Within GGA-PBEsol, Lu substituting for Na (next to 4 Hg and 4 Na) in Na3Hg (I4/mmm) (1 in 24) (remark: doubtful) is found to have a ΔE_sub of 0.4 eV.
the CdMn₂Si(110) surface (P4/mmm, No. 123) (slab thickness = 3.9 Å) was studied in RPBE, where its work function Φ equals 4.0 eV.
Within GGA-PBE, ZrHfO₄ (I4₁/a, No. 88) is found to have a formation energy from the elements of -3.5 eV atom⁻¹.
The neutral tin vacancy (VSn) (site 1 of 4) in Sn₄Si₄C₅Ge₃ (Pm, No. 6) (32-atom supercell, referenced to the pure elements) was studied in r2SCAN meta-GGA, where its ΔE_f equals 2.6 eV.
An isolated sheet of TiSeTe (P3m1, No. 156) (3-layer stack) was studied in PBE+D3(BJ), where its mean nearest-neighbor separation equals 2.608 Å, its thickness between the outermost atoms equals 15.80 Å and its average interlayer distance d equals 6.243 Å.
Within r2SCAN meta-GGA, L12 InLa₃ (Pm-3m, No. 221) is found to have a DOS near E_F (about ±0.2 eV) of 1.287 states/eV per atom and a mean magnitude of the group velocity on the Fermi surface of 3.097 10⁵ m/s.
Experimentally, MoO3 (orthorhombic alpha-MoO3, Pnma) has a smallest direct gap of 3.2 eV (nanostructure, diffuse reflectance spectroscopy). Within rev-vdW-DF2, an isolated sheet of MoO₃-II (P2₁/m, No. 11) (2-layer stack) is found to have a theoretical min. direct gap of 2.560 eV.
In the lab, WS2 (R3m) shows an electron affinity of 3.62 eV (film, 1 layer, inverse photoemission with UPS). Within DFT-LDA, an isolated sheet of WS₂ (P6₃/mmc, No. 194) (1-layer) is found to have an E_vac − E_CBM of 3.9 eV.
the MgCdO₂(10-10) surface (R-3m, No. 166) (slab thickness = 3.6 Å) was studied in GGA-PBEsol, where its valence band maximum below the vacuum level equals 5.0 eV.
As measured, bulk SrB6 (cubic hexaboride, Pm-3m) has a band gap of 1.15 eV (single crystal, ARPES). Within HSE06 hybrid DFT, the SrB₆(311) surface (Pm-3m, No. 221) (slab thickness = 5.0 Å) is found to have a theoretical min. direct gap of 0.609 eV.
Mg₂SiGeO₆ (R3, No. 146) was studied in GW (G0W0 from PBE), where its theoretical energy gap equals 6.9 eV.
Within GGA-PBEsol, the AlZrC₂(110) surface (P4/mmm, No. 123) (slab thickness = 11.4 Å) is found to have a work function Φ of 4.1 eV.
the Te₂GeO₆(010) surface (P2₁/c, No. 14) (slab thickness = 10.3 Å) was studied in HSE06@PBE, where its theoretical energy gap equals 4.0 eV.
Within DFT-LDA, a tantalum-on-zirconium substitution (TaZr) in PtZrS₂Se₂ (P3m1, No. 156) (on 1 of 4 sublattice sites) (remark: doubtful: it includes the strain energy of another functional's geometry) is found to have a ΔE_sub of 1.7 eV.
AuCoSi₂ (Pmc2₁, No. 26) was studied in DFT-LDA (remark: doubtful: it includes the strain energy of another functional's geometry), where its formation energy from the elements equals -0.3 eV atom⁻¹.
Within MACE-MPA-0+D3(BJ) (machine-learned potential), NbWReS6 (Cm) is found to have a B_0 of 58 GPa.